{"compound": "KAu3S2", "space_group": "P-3m1", "method": "HSE06 hybrid DFT", "theoretical least direct gap [eV]": 3.08, "density [g/cm³]": 6.50, "energy above competing phases [meV/atom]": -6}
{"compound": "cubic LiMgPtSn", "space_group": "F-43m", "method": "anisotropic Eliashberg theory in PBEsol", "superconducting temperature by anisotropic Eliashberg theory [K]": 0.0}
{"compound": "rhombohedral Pb3In2Se3Cl2", "space_group": "R3m", "method": "HISS", "theoretical band gap by HISS [eV]": 0.76, "theoretical excess of the least direct gap over the band gap by HISS [eV]": 0.06}
{"compound": "orthorhombic K2AgSb", "space_group": "Cmcm", "method": "HSE06 hybrid DFT", "volume [Å³ per atom]": 35.0, "lab value": "K2AgSb (C2221): volume = 33.97 Å³/atom (diffraction)"}